## orthorhombic Sr<sub>2</sub>NdO<sub>3</sub> (space group Immm)
r2SCAN+rVV10, from the optical spectrum results
intraband plasma energy ħω_p: 4.44 eV

## orthorhombic Sr<sub>2</sub>LaSi<sub>5</sub> (space group Cmcm)
r2SCAN+rVV10, from the optical spectrum results
intraband plasma energy ħω_p: 3.39 eV

## tetragonal HoCuAsO (space group P4/nmm)
r2SCAN, from the optical spectrum results
intraband plasma energy ħω_p: 3.63 eV

## La4Ir6O19 (space group I23), wavelength: 633, thickness: 10
r2SCAN, from the optical spectrum results
intraband plasma energy ħω_p: 0.52 eV

## Sc2Te (space group Pnma)
r2SCAN, from the optical spectrum results
intraband plasma energy ħω_p: 1.50 eV

## Mg5Hf9N14 (space group C2/m)
r2SCAN, from the optical spectrum results
intraband plasma energy ħω_p: 4.50 eV

## tetragonal Li<sub>5</sub>Sn<sub>2</sub>Bi (space group P4/nmm), wavelength: 1550, thickness: 10
r2SCAN, from the optical spectrum results
intraband plasma energy ħω_p: 5.16 eV

## rhombohedral La<sub>6</sub>Mg<sub>2</sub>P<sub>3</sub>S<sub>4</sub> (space group R-3m)
r2SCAN+rVV10, from the optical spectrum results
intraband plasma energy ħω_p: 3.19 eV

## rhombohedral LaHfN<sub>2</sub> (space group R-3m)
r2SCAN, from the optical spectrum results
intraband plasma energy ħω_p: 5.30 eV

## orthorhombic IrTe<sub>2</sub> (space group Pnma)
r2SCAN, from the optical spectrum results
intraband plasma energy ħω_p: 1.89 eV
observed: IrTe2 (P-3m1): plasma energy = 4.84 eV (single crystal, in the basal plane, 300 K, reflectance)

## tetragonal AlZrTe (space group P4/nmm)
r2SCAN, from the optical spectrum results
intraband plasma energy ħω_p: 4.26 eV

## hexagonal YCu<sub>3</sub>Ga<sub>2</sub> (space group P6/mmm)
r2SCAN, from the optical spectrum results
intraband plasma energy ħω_p: 5.35 eV

## Ba3LaZr2Ti2N8 (space group Pm)
r2SCAN+rVV10, from the optical spectrum results
intraband plasma energy ħω_p: 1.57 eV

## cubic Ca<sub>3</sub>YSe<sub>3</sub>I (space group Pm-3m)
r2SCAN+rVV10, from the optical spectrum results
intraband plasma energy ħω_p: 4.57 eV

## Li5ZnSi2 (space group I-42d)
r2SCAN, from the optical spectrum results
intraband plasma energy ħω_p: 4.76 eV

## orthorhombic Sr<sub>2</sub>Te<sub>5</sub>F<sub>2</sub> (space group Cmcm)
r2SCAN, from the optical spectrum results
intraband plasma energy ħω_p: 7.00 eV

## Pr2RuZn4 (space group P4/nmm)
r2SCAN, from the optical spectrum results
intraband plasma energy ħω_p: 2.33 eV

## K3Mo4O12 (space group Im-3m)
r2SCAN, from the optical spectrum results
intraband plasma energy ħω_p: 4.77 eV

## tetragonal Ca<sub>11</sub>Bi<sub>2</sub>O<sub>11</sub> (space group I4/mmm)
r2SCAN, from the optical spectrum results
intraband plasma energy ħω_p: 3.83 eV

## rhombohedral Mg<sub>8</sub>Ti<sub>2</sub>CO<sub>9</sub> (space group R-3m)
r2SCAN, from the optical spectrum results
intraband plasma energy ħω_p: 2.52 eV

## monoclinic Y<sub>4</sub>NbN<sub>5</sub> (space group C2/m)
r2SCAN, from the optical spectrum results
intraband plasma energy ħω_p: 3.98 eV

## Cu2Zn3Se5 (space group R3m)
r2SCAN, from the optical spectrum results
intraband plasma energy ħω_p: 2.62 eV